Calculated properties

Formula  Space group  Case  Functional  Remark  Result  measured
In2CS  R3m, rhombohedral  -  SevenNet-l3i5+D3(BJ) (machine-learned potential)  -  c44 18.90 GPa  -
Ca2LaFeO6  R-3, rhombohedral  -  PBE  -  ρ_calc 4.556 g/cm³; average nearest-neighbour interatomic distance 2.035 Å; a 5.869 Å; unit cell dimension c 13.59 Å; mean bond length between the Ca site and its 6 nearest neighbours 2.422 Å  -
Ti  P6/mmm, hexagonal  +2% biaxial strain in the (10-10) plane  PBE  -  unit cell dimension c 2.888 Å; ρ_calc 4.515 g/cm³; average nearest-neighbour interatomic distance 2.698 Å; min. Ti–1NN distance 2.603 Å; maximum distance from Ti to its first-shell neighbors 3.039 Å; relative change in the (10-10) interplanar spacing -1.310 %  unstrained Ti (P63/mmc): density 4.5 g/cm³ (298 K); unstrained Ti (ω, hexagonal, P6/mmm): a = 4.625, c = 2.813 Å (298 K)
Bi3SbSeTe5  Cm  -  PBE+D3  -  volume 33.5 Å³ per atom  -
Na6S5O  P31m  -0.5% biaxial strain in the (0001) plane  CHGNet 0.3.0 (machine-learned potential)  doubtful: it relaxed to a cell whose proportions differ from the given one's by over 8%  ΔE vs. the undeformed cell 0.110 meV atom⁻¹; average in-plane stress (tensile positive) -0.172 GPa  -
SbScS2Te  Imm2, orthorhombic  -  PET-OMAD-S (machine-learned potential)  -  formation energy from the elements -0.69 eV/atom  -
Pb5SSeTe3  I4mm  +1.6% uniaxial strain along [001]  GFN1-xTB (tight binding)  -  ΔE vs. the undeformed cell 1.599 meV atom⁻¹; uniaxial stress σ (positive in tension) 0.894 GPa  -
CdGeCl6  -  two-dimensional structure  PBEsol  -  formation energy from the elements -0.93 eV/atom  -
CrFeAs2  P-3m1, trigonal  -  PBEsol  -  density of states N(E) averaged over approximately EF ± 0.2 eV 0.613 states/eV per atom; average electron speed at the Fermi level 3.520 10⁵ m/s; spin polarization near the Fermi level 37.52 %; largest atomic spin magnetic moment 2.217 μB  -
HfZrO4  P-4m2  -  PBE  -  a 3.605 Å; unit cell dimension c 5.255 Å; ρ_calc 8.112 g/cm³; average nearest-neighbour interatomic distance 2.072 Å; min. O–1NN distance 2.067 Å; maximum distance from O to its first-shell neighbors 2.077 Å  -
Rb4V2O5  P21/c  -  r2SCAN  -  largest atomic spin magnetic moment 1.780 μB  -
GeS  -  two-dimensional structure, on the lattice of GeSe  HSE06  -  E_vac − E_CBM 3.30 eV  -
CuAu-ordered CuInTe2  P-4m2, tetragonal  -  PBE  -  volume 31.4 Å³ per atom  CuInTe2 (I-42d): volume 29.33 Å³/atom (diffraction)
FePt2Ni  P4/mmm, tetragonal  -  PBEsol  -  formation energy from the elements -0.19 eV/atom  -
NaLiGa2Se4  C2221  +0.5% uniaxial strain along [010]  PET-OMAD-S (machine-learned potential)  -  volume 25.5 Å³ per atom  -
Hg2Sb2Te5  P-3m1, trigonal  +2% biaxial strain in the (0001) plane  LDA  doubtful  density of states N(E) averaged over approximately EF ± 0.2 eV 0.236 states/eV per atom  -
Cd2PtZn  P4/mmm, tetragonal  -2.4% biaxial strain in the (001) plane  PBE  -  density of states N(E) averaged over approximately EF ± 0.2 eV 0.343 states/eV per atom; average electron speed at the Fermi level 9.689 10⁵ m/s  -
Pt3TeS2Se3  -  sheet, +1% biaxial strain in its plane  PBEsol  -  E_vac − E_CBM 4.36 eV  -
TiMo2ReTe8  P-6m2, hexagonal  -  rev-vdW-DF2  -  volume 25.9 Å³ per atom  -
HfP2S6  Fdd2, orthorhombic  +0.5% biaxial strain in the (001) plane  TPSS  doubtful  CBM effective mass 1.79 m0  -
Ag2H2PCl  Pm, monoclinic  -  PBE+D3(BJ)  -  calculated direct gap Eg,dir 1.028 eV  -
In2LiGe  F-43m  -  PBE  -  volume 22.7 Å³ per atom  -
Ga3Al2Sb5  R3m, rhombohedral  -  PBE  -  volume 30.1 Å³ per atom  -
NbWSSe3  P3m1  +2% biaxial strain in the (0001) plane  PBE+D3(BJ)  -  relative change in the (0001) interplanar spacing -0.643 %  -